At the PBEsol0 level, Cu₇O₄Tl (C2/m) shows a calculated band gap of 2.35 eV.
At the r2SCAN+D3(BJ) level, AuCu₃Te₂ (I4₁32) shows a calculated band gap of 0.00 eV.
At the B3LYP level, AlIn₄P₂Sb₃ (C2) (applied [001]–[010] shear of +5.4%) shows a calculated band gap of 1.08 eV.
According to HSE06 hybrid DFT, O₆Pb₂TaTi (P4/mmm) has a calculated band gap of 0.00 eV.
At the optB86b-vdW level, CaMgO₆TaY (F4̄3m) shows a calculated band gap of 3.22 eV.
According to LDA+U, Ba2UMnS6 (Fm-3m) (+1% uniaxial strain along [110]) has a calculated band gap of 0.31 eV.
At the r2SCAN+D3(BJ) level, Ti4Se5S3 (Pm) shows a calculated band gap of 0.00 eV.
According to HSE06+D3(BJ), C₂Cl₄N₃P (Cmcm) (6 GPa) has a calculated band gap of 4.43 eV.
According to GGA-PBEsol, Ba₆CdIn₃Zn₂ (Immm) has a calculated band gap of 0.00 eV.
At the GGA-PBEsol level, Fe₂Ni₃V (P4/mmm) (biaxially strained by +1.6% in the (001) plane) shows a calculated band gap of 0.00 eV.
At the HSE06 hybrid DFT level, AuCu₂Hf₃Zn₃ (P6̄2m) shows a calculated band gap of 0.00 eV.
At the PBEsol+DMFT level, La4MnPdN4 (Cmmm) shows a calculated band gap of 0.00 eV.
At the TPSSh level, Mg₃Pb₂S₄Se₂Zn (P1) shows a calculated band gap of 2.53 eV.
At the HLE17 level, SnBi2ZrO6 (R3) (+1.5% shear strain between [0001] and [1-100]) shows a calculated band gap of 2.50 eV.
According to GGA-PBEsol, CoNi₆Pd₅ (Pmm2) has a calculated band gap of 0.00 eV.
According to GGA-PBEsol, PdS6Br2 (P-1) (+1% uniaxial strain along [001], other dimensions held) has a calculated band gap of 0.93 eV.
At the GGA-PBEsol level, TaTl₂Zn (P4/mmm) shows a calculated band gap of 0.00 eV.
At the HSE06 hybrid DFT level, AgCdGaTe2Se (Cc) (+1.5% biaxial strain in the (100) plane) shows a calculated band gap of 0.95 eV.
According to SCAN0, CdCu₂O₄ (I4₁/a) (biaxially strained by +1.5% in the (001) plane) has a calculated band gap of 2.73 eV.
According to DD-PBE0, Cd3PCl3 (Pm) (on the lattice of Cd3AsCl3) has a calculated band gap of 2.92 eV. In the lab, unstrained Cd3PCl3 (phase not stated) shows an optical gap of 2.7 eV (UV-visible absorption).
At the GW (G0W0 from PBE) level, Al₅As₄InP₂ (P3m1) (under uniaxial strain of +2% in the [11̄00] direction) shows a calculated band gap of 1.30 eV.
According to DD-r2SCANH, Mn₂Se₄Sn (I4̄2m) (cell parameters taken from Mn₂GeSe₄) has a calculated band gap of 1.51 eV.
At the r2SCAN+rVV10 level, Br₄PbTl₂ (C2/m) shows a calculated band gap of 2.58 eV.
At the HSE06 hybrid DFT level, silver thioaluminate (P3m1) shows a calculated band gap of 2.86 eV. In experiments on AgAlS2 (I-42d), the band gap is 3.13 eV (single crystal, room-temperature gap).